Simulation summary

Compound & Symmetry & System & observed & Functional & Remark & Result \\
\hline
orthorhombic BaCl$_2$ & - & - & formation enthalpy -855 kJ/mol (298 K) & PBE+D3(BJ) & doubtful: it includes the strain energy of another functional's geometry & enthalpy of formation -2.75 eV/atom \\
MoSSe & Pnma & 2D slab, 1 layer & MoSSe (Janus 1H monolayer, P3m1): optical gap 1.75 eV (monolayer, 77 K, photoluminescence) & HSE06@PBE & - & computed band-gap energy 2.06 eV \\
Si2N2O & Cmc21 & neutral O vacancy, 40-atom cell, from the pure elements & - & DFT (PBEsol) & doubtful: it includes the strain energy of another functional's geometry & defect formation enthalpy ΔH$_f$ 5.37 eV \\
alpha-MoGe$_2$ & - & (001) facet, 8.5 Å film & - & DFT (PBE) & - & DOS near E$_F$ (about ±0.2 eV) 0.484 states/eV per atom \\
ordered Mg$_{0.25}$Zn$_{0.75}$O & Pm & N incorporated on the O sublattice (site 4 of 8), 12.5% N & - & DFT (PBE) & - & unit cell dimension a 5.701 Å; unit-cell edge length b 3.251 Å; cell length c 10.62 Å; average bond length at the dopant site (4 nearest neighbors) 1.981 Å; atomic volume change ΔΩ/Ω$_0$ -0.301 % \\
Ta$_2$PdS$_4$Se$_2$ & Cm & 2D slab, 1 layer & - & DFT (PBEsol) & - & DOS near E$_F$ (about ±0.2 eV) 0.149 states/eV per atom \\
beta-GaS & - & 2D slab, 2 layers & bulk GaS (P63/mmc): smallest direct gap 2.92 eV (modulated reflectance at room temperature) & PBE+D3(BJ) & - & computed E$_g$^dir 2.180 eV \\
hcp Na & - & (0001) facet, 15.5 Å film & Na (bcc, Im-3m): mean surface energy 0.273 J/m² (polycrystal, ultrasonic measurement) & EAM (force field) & - & γ$_{surf}$ 0.13 J m-2 \\